Simulation summary

When LaBO3 (P21/m) is measured, a = 6.348, b = 5.084, c = 4.186 Å (diffraction, on the paper's own axes). When unstrained LaBO3 (high-temperature monoclinic, P21/m) is measured, the density is 5.06 g/cm³ (directly measured density). According to GGA-PBE, H-lanthanum borate (P21/m) (uniaxially strained by -1% along [001]) has an a-axis length of 4.199 angstrom, a lattice constant b of 5.130 angstrom, a lattice parameter c of 6.364 angstrom, a theoretical density of 5.037 g/cm^3, a mean nearest-neighbor separation of 1.586 angstrom and a minimum first-shell distance around O of 1.381 angstrom. At the MACE-MPA-0 (machine-learned potential) level, ruthenium iron telluride (RuFeTe4) (P2/m) (uniaxially strained by -1% along [010]) shows a frequency of the lowest Γ-point optical mode (negative values denote imaginary frequencies) of 90.97 1/cm. At the r²SCAN level, Sr3Si2As4 (C2/c) shows an enthalpy of formation of -1.01 eV per atom. At the GGA-PBE level, ordered In0.5Ga0.5N (P3m1) (uniaxially strained by +1.2% along [1-100]) shows an a-axis length of 3.425 angstrom, a lattice parameter c of 11.10 angstrom, a theoretical density of 6.309 g/cm^3, a mean nearest-neighbor separation of 2.035 angstrom, a minimum first-shell distance around Ga of 1.949 angstrom and a maximum first-shell bond length around gallium of 2.066 angstrom. At the MACE-MPA-0 (machine-learned potential) level, B13C2 (R-3m) (-1.5% biaxial strain in the (10-10) plane) shows an E_strain of 3.619 meV per atom and a mean in-plane stress (negative in compression) of -5.171 GPa. In experiments on SnO2 (rutile, P42/mnm), the formation enthalpy is -138.8 kcal/mol, or -2.006 eV/atom. According to GGA-PBEsol, SnO2 (tin dioxide) (Fd-3m) has an enthalpy of formation of -1.16 eV per atom. At the GGA-PBEsol level, lutetium aluminum nitride (LuAlN2) (P4/mmm) shows a theoretical density of 8.592 g/cm^3, a mean nearest-neighbor separation of 2.227 angstrom, an a-axis length of 3.159 angstrom, a lattice parameter c of 4.454 angstrom and a ⟨dNN⟩ (Lu site, 6-fold coordination) of 2.231 angstrom. According to GGA-PBE, yttrium hafnium zirconium oxide (Y2HfZrO7) (Cm) (using the Y2HfGeO7 cell parameters) (remark: doubtful) has a hole effective mass (harmonic mean over directions) of 1.862 mₑ. At the LDA level, MgZn5O6 (Cm) (+2.4% uniaxial strain along [100]) shows a calculated bandgap of 0.96 eV. According to GGA-PBEsol, ordered Hf0.25Zr0.75C (Pm-3m) (+2% strain along [111], no Poisson relaxation) has an electronic DOS in a window of about ±0.2 eV centered on the Fermi energy of 0.135 states/eV per atom, an E_strain of 6.546 meV per atom and a uniaxial stress (tension positive) of 8.855 GPa. According to MACE-MPA-0 (machine-learned potential), lead hafnium titanium oxide (Pb3HfTi2O9) (Pmm2) has an enthalpy of formation of -2.55 eV per atom. At the GGA-PBEsol level, PbAs2O6 (P-31m) (using the HgAs2O6 cell parameters) shows a mean nearest-neighbor separation of 1.902 angstrom and a ⟨dNN⟩ (Pb site, 6-fold coordination) of 2.414 angstrom. According to MS2, B1 tantalum carbide has an electronic DOS in a window of about ±0.2 eV centered on the Fermi energy of 0.302 states/eV per atom and an average band velocity magnitude at EF of 9.880 10⁵ m/s. According to GGA-PBEsol, barium ruthenium lead oxide (Ba2RuPbO6) (P4/mmm) (uniaxially strained by +2.4% along [100]) has a maximum local spin moment of 1.883 μ_B, an E_strain of 4.705 meV per atom and a uniaxial stress (tension positive) of 4.489 GPa. According to PET-OMat-S (machine-learned potential), ordered Hf0.25Zr0.75O2 (R-3m) (external pressure of 7.5 GPa) has a V/N of 10.8 A^3/atom. According to r²SCAN, Cd6SSe2Te3 (P3m1) (using the Hg6SSe2Te3 cell parameters) has a mean nearest-neighbor separation of 2.706 angstrom and a ⟨dNN⟩ (Cd site, 4-fold coordination) of 2.752 angstrom. When NbSi2 (C40, P6222) is measured, the density is 5.66 g/cm³. According to GGA-PBE, C54 niobium disilicide (Fddd) has a theoretical density of 5.569 g/cm^3, a mean nearest-neighbor separation of 2.558 angstrom, an a-axis length of 4.815 angstrom, a lattice constant b of 8.501 angstrom, a lattice parameter c of 8.688 angstrom and a ⟨dNN⟩ (Nb site, 14-fold coordination) of 2.885 angstrom. According to GGA-PBEsol, LiMgGa2Ge2 (P3m1) has an electronic DOS in a window of about ±0.2 eV centered on the Fermi energy of 0.289 states/eV per atom. As measured, InGaO3 (P63/mmc) at ambient pressure has a volume of 11.42 Å³/atom (diffraction). According to PET-OMat-S (machine-learned potential), hexagonal InGaO3 (external pressure of 6 GPa) has a V/N of 11.6 A^3/atom. According to WC, the Mn-Fe-Ni compound MnFe2Ni9 (P4/mmm) (biaxially strained by -0.5% in the (001) plane) has a calculated bandgap of 0.00 eV. At the r2SCAN+rVV10 level, PbMgSSe (Pm) shows a V/N of 24.6 A^3/atom. According to rVV10, TiHfS4 (P3m1) (remark: doubtful: it includes the strain energy of another functional's geometry) has an enthalpy of formation of -1.54 eV per atom. According to vdW-DF, MgLi2 (Fd-3m) (remark: without LO-TO splitting) has an ω_max(Γ) of 507 1/cm. According to rigid-ion Morse (force field), ordered MgGe0.5Si0.5O3 (R3) has an incompressibility of 194 GPa. According to GLLB-SC, ordered Mg0.25Zn0.75O (P3m1) has an electron band mass of 0.30 mₑ. At the SevenNet-l3i5 (machine-learned potential) level, Li2TaNbO6 (R-3) (remark: without LO-TO splitting) shows an ω_max(Γ) of 863 1/cm. As measured, SnTe (NaCl type, Fm-3m) has a band gap of 0.18 eV (at L). According to r²SCAN, SnTe (tin telluride) (Cmcm) (remark: doubtful: so small a gap may close between the k-points) has a calculated bandgap of 0.05 eV. According to LDA, BiSbSeTe2 (R3m) has an enthalpy of formation of -0.22 eV per atom. At the LDA level, ordered InTe0.5Se0.5 (R3m) shows an enthalpy of formation of -0.39 eV per atom. According to CHGNet 0.3.0 (machine-learned potential), ZrNbCN (P4/mmm) (-1.5% strain along [001], no Poisson relaxation) has a frequency of the lowest Γ-point optical mode (negative values denote imaginary frequencies) of 116.0 1/cm. According to AM05, HfSiC2 (P3m1) (remark: doubtful) has a hole effective mass (harmonic mean over directions) of 1.314 mₑ. At the r²SCAN level, GaAl2AsSb2 (Imm2) (external pressure of 3 GPa) (remark: without LO-TO splitting) shows an ω_max(Γ) of 373 1/cm.